With r²SCAN+rVV10, we obtain for monoclinic UNbO$_4$Cl$_2$ (P2$_1$/m) a heat of formation of -2.77 eV atom⁻¹.
Calculations on monoclinic Mn$_3$OF$_4$ (C2/c) with r²SCAN+U yield a magnetic moment per atom of 0.00 μB per atom.
With PBE, we obtain for cubic Mg-Cu-Ga compound MgCu$_2$Ga (Fm$\bar{3}$m) a volume per atom of 14.3 Å³/atom.
Calculations on orthorhombic FeSb$_2$O$_6$ (Immm) with r²SCAN+U yield a crystallographic density D$_x$ of 6.07 g/cc and a decomposition energy ΔE$_d$ (compound minus competing phases) of 122 meV/atom.
With r²SCAN+U, we obtain for Ba2FeAlO6 (P63mc) a crystallographic density D$_x$ of 5.99 g/cc and a decomposition energy ΔE$_d$ (compound minus competing phases) of 61 meV/atom.
Calculations on GdRu2AlC (Cmcm) with r2SCAN yield a calculated VBM–CBM gap of 0.00 eV.
Calculations on BaHfF6 (Cmme) with HSE06 yield a heat of formation of -4.04 eV atom⁻¹.
With r2SCAN, we obtain for orthorhombic gallium iridium selenide (GaIrSe) (Pmn2$_1$) a heat of formation of -0.41 eV atom⁻¹.
Calculations on tetragonal lithium magnesium nitride (P4/nmm) with HSE06 yield a calculated VBM–CBM gap of 3.52 eV. In the lab, LiMgN (alloy, Fm-3m) shows a band gap of 3.2 eV (photoacoustic spectroscopy).
Calculations on triclinic rubidium chromium chloride (Rb$_4$Cr$_3$Cl$_{10}$) (P$\bar{1}$) with r²SCAN+U+rVV10 (remark: the magnetic order is undecided) yield a magnetic moment per atom of 0.24 μB per atom.
With DD-r²SCANH with spin-orbit coupling, we obtain for orthorhombic CBTSe (Ama2) a DD-r²SCANH E$_g$(min. direct) − E$_g$(fundamental) of 0.00 eV.
With r2SCAN, we obtain for orthorhombic vanadium iridium boride (V$_2$IrB$_2$) (Cmmm) a magnetic moment per atom of 0.00 μB per atom.
Calculations on tetragonal barium calcium antimonide (BaCa$_2$Sb$_2$) (I4/mmm) with r²SCAN+rVV10 yield a crystallographic density D$_x$ of 4.18 g/cc, a decomposition energy ΔE$_d$ (compound minus competing phases) of 155 meV/atom and a cohesive energy E$_c$ of 3.58 eV atom⁻¹.
Calculations on cubic Mn-Fe-Rh compound MnFeRh$_2$ (Fm$\bar{3}$m) with r2SCAN yield a maximum on-site magnetic moment of 3.88 μ_B, a spontaneous magnetization of 1.92 T, a spin polarization ratio at the Fermi energy (absolute value) of 63 % and an energy by which FM order is favored over the best competing order of 66 meV per magnetic atom.
Calculations on trigonal LiGeI$_3$ (P3m1) with r²SCAN+D4 yield a volume per atom of 34.4 Å³/atom.
With PBE, we obtain for Y2CoAlO6 (P21/c) a modulus of elasticity in shear of 102 GPa and a Young's modulus (Y) of 259 GPa.
With r2SCAN, we obtain for hexagonal Ti$_3$Ru$_3$Ge$_2$Si (P$\bar{6}$2m) a magnetic moment per atom of 0.00 μB per atom.
Calculations on trigonal lithium hafnium arsenide (Li$_3$Hf$_4$As$_5$) (P$\bar{3}$m1) with r2SCAN yield a modulus of elasticity in shear of 63 GPa and a Young's modulus (Y) of 155 GPa.
Calculations on cubic cesium sodium gallium hydride (Cs$_2$NaGaH$_6$) (Fm$\bar{3}$m) with PBEsol yield a crystallographic density D$_x$ of 4.00 g/cc.
With r²SCAN+rVV10, we obtain for Pd3Sn2P2 (R-3m) a heat of formation of -0.28 eV atom⁻¹.
Calculations on MnSiN2 (Pna21) with r2SCAN yield a calculated minimum direct energy gap of 2.72 eV.
Calculations on LiBa2Ag3S4 (P-4m2) with r²SCAN+rVV10 yield a volume per atom of 21.8 Å³/atom.
With r²SCAN+D4, we obtain for trigonal Mo$_4$As$_2$Se$_{11}$ (P3) a volume per atom of 25.1 Å³/atom.
With r²SCAN+rVV10, we obtain for cubic Cs$_2$PdGeCl$_6$ (Fm$\bar{3}$m) a magnetic moment per atom of 0.00 μB per atom.
With r2SCAN, we obtain for tetragonal silver iridium oxide (Ag$_4$IrO$_4$) (I4/m) a heat of formation of -0.29 eV atom⁻¹.
Calculations on rhombohedral mercury tungsten fluoride (HgWF$_6$) (R$\bar{3}$) (non-spin-polarized) with r²SCAN+rVV10 yield a heat of formation of -2.47 eV atom⁻¹.
Calculations on orthorhombic cesium chromium trichloride (Cmcm) with r²SCAN+U yield a magnetic moment per atom of 0.00 μB per atom.
With r2SCAN, we obtain for chalcostibite copper antimony disulfide (Pnma) a bulk modulus B of 48 GPa. As measured, CuSbS2 (Pnma) has a bulk modulus of 49 GPa (single crystal, synchrotron single-crystal XRD in neon).
With r²SCAN+rVV10, we obtain for Co3Ni2Rh (C2/m) a heat of formation of 0.01 eV atom⁻¹.
Calculations on UVN2 (Pnma) with r2SCAN yield a crystallographic density D$_x$ of 11.44 g/cc, a decomposition energy ΔE$_d$ (compound minus competing phases) of -30 meV/atom, a cohesive energy E$_c$ of 6.41 eV atom⁻¹ and a density of states at the Fermi energy of 0.62 per eV per atom.
With r²SCAN+rVV10, we obtain for orthorhombic cesium manganese sulfide (Cs$_2$Mn$_3$S$_4$) (Ibam) a calculated VBM–CBM gap of 2.24 eV.
Calculations on rhombohedral cadmium chromium fluoride (CdCrF$_6$) (R$\bar{3}$) with r2SCAN yield a magnetic moment per atom of 0.25 μB per atom.